With SevenNet-l3i5+D3(BJ) (machine-learned potential), we obtain for HfSnS₂Se₂ (P3m1) (-2.25% uniaxial strain along [11-20]) an energy relative to the unstrained cell of 3.589 meV/atom and a uniaxial stress, positive in tension of -2.166 GPa. With HSE06@PBE, we obtain for wurtzite InP (P63mc) (+1% uniaxial strain along [0001]) a computed band gap of 1.2 eV. Experiment gives InP (P63mc) a band gap of 1.42 eV (nanostructure, 300 K, photoluminescence).